Computed values

compound  symmetry  system  measured  theory  remark  result
TiSi2N4  I-42d  -  -  DFT-PBEsol  -  calculated lowest direct bandgap 2.041 eV
AlAgMo3Nb3  Pmm2, No. 25  +1.2% axial strain in the [010] direction  -  PET-OMat-S (machine-learned potential)  -  volume 16.9 A^3/atom
CuPt-ordered AlGaAs2  -  -2.25% axial strain in the [0001] direction  -  GFN1-xTB (tight binding)  without LO-TO splitting  highest phonon wavenumber at q = 0 (without LO–TO splitting) 335 cm⁻¹
rocksalt indium nitride  -  constrained to the ZrN lattice  unstrained InN (P63mc): band gap 0.7 eV (approximate)  DFT-PBE  -  calculated lowest direct bandgap 1.109 eV
SnSi3CGe3  Pmm2, No. 25  -  -  DFT-PBEsol  -  volume 19.1 A^3/atom
SiGe  P-6m2, No. 187  -  -  MACE-MPA-0 (machine-learned potential)  -  second-order elastic constant C44 40.81 GPa
MgZnSn2O6  R3  +2.4% biaxial strain in the (0001) plane  -  rigid-ion Morse (force field)  -  volume 11.7 A^3/atom
BiPtBa  P213, No. 198  -  -  DFT-PBE  -  minimum optical phonon frequency ω_min at the Γ point (imaginary modes negative) 30.86 cm⁻¹
NiCo4Si10  R-3m, No. 166  -  -  DFT (LDA)  -  calculated energy gap 0.00 eV
ScTaO4  I41/a  -  -  DFT-PBE  doubtful: the cell is unstable against strain in DFT  second-order elastic constant C11 284.1 GPa; second-order elastic constant C12 159.7 GPa; second-order elastic constant C13 64.20 GPa; second-order elastic constant C33 212.8 GPa; second-order elastic constant C44 1.53 GPa
Ir3CoSi4  Pm, No. 6  -  -  DFT-PBEsol  -  DOS(E_F) 0.436 states/eV per atom
Mo2SeTe3  P3m1, No. 156  biaxially strained by -2.25% in the (0001) plane  -  DFT-PBE  -  electron effective mass 0.42 m0
CrHfCN  Cm  -  -  DFT-PBEsol  -  formation energy -0.86 eV/atom
MoIn2O6  P42/mnm, No. 136  -  -  DFT-PBE  -  formation energy -1.65 eV/atom
NbTa5C6  Pmmm, No. 47  -  -  DFT (LDA)  -  calculated energy gap 0.00 eV
PtVS2Se2  P2/m, No. 10  -  -  DFT (LDA)  -  total magnetic moment per atom 0.19 μB/atom
2H delafossite copper indium oxide  -  biaxially strained by +1.6% in the (11-20) plane  unstrained CuInO2 (R-3m): volume 13.60 Å³/atom (diffraction)  DFT-PBE  -  volume 14.5 A^3/atom
HZO  Pc, No. 7  biaxially strained by -0.5% in the (001) plane  -  DFT-PBE  -  volume 11.4 A^3/atom
LiFeCl4  Cmmm  -  -  DFT-PBE  not the ground state; doubtful  maximum local spin moment 3.859 μ_B
Co3Mn4LaO12  Im-3, No. 204  -  -  PBE+U  -  calculated E_g sampled on the k-grid (possibly larger than the full-zone gap, set to 0 when less than 0.1 eV) 0.00 eV
AlPbO2  P63/mmc  -  -  DFT (LDA)  -  electronic density of states near the Fermi level (within about 0.2 eV) 0.265 states/eV per atom
In2NAs  P-4m2, No. 115  -  -  DFT-PBEsol  -  avg. Fermi velocity v_F 2.731 10⁵ m/s
AlBNAs  P-6m2, No. 187  -  -  PBE+D3  -  bulk modulus 71 GPa
Ag2Sb8O21  C2/m, No. 12  -  -  LAK  doubtful: it includes the strain energy of another functional's geometry  formation energy -1.34 eV/atom